Computed values

| Compound | Symmetry | System | experiment | Method | Remark | Magnetic moment [μB per atom] |
|---|---|---|---|---|---|---|
| ThCr2Si2-type LaCo₂P₂ (101) | - | 7.1 Å slab | - | r2SCAN | - | 0.00 |
| In3 O6 Ti1 | R3 | - | - | LDA | - | 0.00 |
| fcc Co | - | - | saturation moment per atom = 1.7 μB (close-packed cubic) | r2SCAN | - | 1.81 |
| TiAl3-type VPt₃ (100) | - | 7.7 Å slab | - | PBE | - | 0.20 |
| hcp Ni | P63/mmc | (11-20) surface, 3.7 Å film | - | PBE | - | 0.75 |
| MnFe2Si | Fm-3m | - | saturation moment per atom = 0.575 μB (saturation magnetization) | LDA | - | 0.75 |
| Ti1 Zn1 | - | (110) surface slab, thickness ≈ 9 Å, Al substituted for the outermost Zn | - | PBEsol | - | 0.12 |
| Fe1 Pd1 (112̄0) | R3̄m | 6.8 Å slab | - | PBEsol | - | 1.69 |
| Nb1 O4 V1 (100) | P4̄2₁m | 9.4 Å slab | - | RPBE | - | 0.33 |
| Hf1 O4 V1 | - | (010) surface slab, ~13 Å slab cut parallel to {110} of the tetragonal parent structure, with Se occupying the outermost O sites | - | LDA | - | 0.18 |
| Se2 V1 | P3̄m1 | ultrathin sheet, 4-layer | - | LDA | not the ground state | 0.00 |
| Mn1 Sb4 (110) | C2/m | 11.8 Å slab | - | PBE | - | 0.61 |
| CoFe | - | (110) film, about 10 Å thick, with Hf for the outermost Fe | - | PBE | - | 1.32 |
| Co3 Fe1 | Pmmm | - | - | LDA (VWN) | - | 1.76 |
| Co1 Fe2 Ni1 (110) | P4/mmm | 6.2 Å slab | - | PBE | - | 2.03 |
| Li1 Mn1 O4 V1 | Cmcm | - | - | r2SCAN | not the ground state | 0.71 |
| Al1 Cr1 N5 Ti3 | Cm | - | - | r2SCAN | - | 0.13 |
| Fe1 Mo1 Si2 (001) | P2₁ | 14.0 Å slab | - | PBE | - | 0.33 |
| Fe3Sn | P63/mmc | - | net moment = 1.7 μB/atom (at 2 K, by SQUID magnetometry, on a single crystal) | PBE | - | 1.71 |
| Mn1 Ni1 O2 | P4/mmm | - | - | PBE | not the ground state; doubtful | 1.55 |
| TaNbTiVO8 | Cm | - | - | LDA | - | 0.20 |
| marcasite FeTe₂ (001) | - | 3.8 Å slab | - | optB88-vdW | - | 0.54 |
| CrPS4 | C2/m | sheet, 2 layers | - | r2SCAN+rVV10 | - | 0.50 |
| S4 V1 Zr1 | Pc | - | - | LDA | - | 0.17 |